Calculations on MoPN3 (Amm2) with DFT-LDA yield a calculated band gap of 0.0 eV.
Calculations on FeCo$_2$Ni (P$\bar{6}$m2) with SevenNet-l3i5 (machine-learned potential) yield an elastic constant C44 of 90.65 GPa, a Poisson's ratio (Hill average) of 0.386, a longitudinal speed of sound in a polycrystal of 7.957 km/s, a transverse speed of sound in a polycrystal of 3.427 km/s and an elastic Debye temperature of 523.5 K.
With DFT (PBE), we obtain for La$_2$YLuO$_6$ (P3m1) (P3m1 order with 10% unlike pairs) an energy relative to the P3m1 order with 20% unlike pairs of -8.764 meV/atom.
Calculations on In$_4$O$_4$SSe (Pmmm) (+2% biaxial strain in the (001) plane, other dimensions held) with PET-MAD-S 1.6 (machine-learned potential) yield an energy relative to the unstrained cell of 10.87 meV/atom and a mean in-plane stress, positive in tension of 4.812 GPa.
Calculations on Fe9CoPt2 (P2/m) (+3.6% shear strain between [001] and [010]) with DFT-LDA yield a density of states within about 0.4 eV of the Fermi level of 1.038 states/eV per atom, a spin polarisation near the Fermi level of -31.15 % and a largest spin moment on one atom of 2.611 μB.
With DFT (PBEsol), we obtain for Si$_5$Sn (R32) a lowest optical phonon at the zone centre (negative if imaginary) of 79.37 cm⁻¹.
With DFT (PBEsol), we obtain for MnNbGa$_2$ (Pmn2$_1$) (remark: not the ground state) a magnetic moment of 0.5 μB/atom.
Calculations on B2 cesium iodide (-3.6% biaxial strain in the (110) plane, other dimensions held) with SCAN yield a calculated smallest direct gap of 4.508 eV. As measured, unstrained CsI (Pm-3m) has a band gap of 6.2 eV.
With DFT (PBEsol), we obtain for BaPb$_3$ (Pm$\bar{3}$m) (on the lattice of CaPb3) (remark: without LO-TO splitting) a highest zone-center phonon of 133 cm-1.
Calculations on W (Fm-3m) with r2SCAN meta-GGA yield a density of states within about 0.2 eV of the Fermi level of 1.195 states/eV per atom and a mean Fermi velocity of 4.995 10⁵ m/s.
Calculations on ZnGa6SiN8 (P-42m) with PBE+D2 yield a calculated band gap of 1.7 eV.
With BLYP, we obtain for fcc gold a density of states within about 0.2 eV of the Fermi level of 0.305 states/eV per atom, a mean Fermi velocity of 13.11 10⁵ m/s, a shear modulus (Hill average) of 7.20 GPa, a Young's modulus (Hill average) of 21.11 GPa, an elastic constant C11 of 111.0 GPa and an elastic constant C12 of 100.2 GPa. As measured, it has a shear modulus of 27.5 GPa, a Young's modulus of 78 GPa (fcc), a C11 of 191 GPa (cubic, 298 K) and a C12 of 157 GPa (fcc).
With MS2, we obtain for Mg$_4$MnO$_5$ (R$\bar{3}$m) an electron effective mass of 1.45 m_e.
Calculations on Ti2SiGe3 (Pc) with revTPSS (remark: doubtful: it includes the strain energy of another functional's geometry) yield a formation energy of -0.6 eV/atom.
With PET-MAD-S 1.6 (machine-learned potential), we obtain for ordered Ga$_{1.5}$Al$_{0.5}$PN (P3m1) a lowest optical phonon at the zone centre (negative if imaginary) of 83.59 cm⁻¹.
With PET-OMat-S+D3(BJ) (machine-learned potential), we obtain for ordered AlP$_{0.5}$As$_{0.5}$ (R3m) a shear modulus (Hill average) of 42.48 GPa, a Young's modulus (Hill average) of 108.5 GPa, an elastic constant C11 of 146.6 GPa, an elastic constant C12 of 53.76 GPa, an elastic constant C13 of 43.88 GPa and an elastic constant C33 of 155.6 GPa.
With r2SCAN meta-GGA, we obtain for WNbGe$_2$Si$_2$ (Amm2) a volume of 15 Å³/atom.
Calculations on IrSe2 (P-3m1) with rev-vdW-DF2 yield a formation energy of -0.2 eV/atom.
With WC, we obtain for ordered Sc$_{0.5}$In$_{0.5}$N (R$\bar{3}$m) a calculated band gap of 1.8 eV.
With HSE06+D3(BJ), we obtain for Janus SnSSe (P3m1) a calculated band gap of 1.5 eV. Measurements on SnSSe (alloy, P-3m1) find a band gap of 1.59 eV (nanostructure, diffuse reflectance).
Calculations on ordered Ga$_{0.5}$Al$_{0.5}$Sb$_{0.75}$As$_{0.25}$ (Cm) with DFT-LDA (remark: doubtful: the gap is so narrow that the bands may be crossed or inverted) yield a calculated smallest direct gap of 0.113 eV.
With r2SCAN meta-GGA, we obtain for ordered Ta$_{0.5}$Nb$_{0.5}$P (Imm2) a lattice constant a of 3.326 Å, a lattice constant b of 3.331 Å, a lattice constant c of 34.32 Å, a density of 8.798 g/cm³, a mean distance to the nearest neighbour of 2.532 Å and a shortest distance from Nb to its first shell of neighbours of 2.535 Å.
With PET-MAD-S 1.6 (machine-learned potential), we obtain for ZnSn$_5$Se$_6$ (Cmm2) a formation energy of -0.3 eV/atom.
Calculations on BaInCoO4 (P212121) with PBE+U yield a formation energy of -2.0 eV/atom.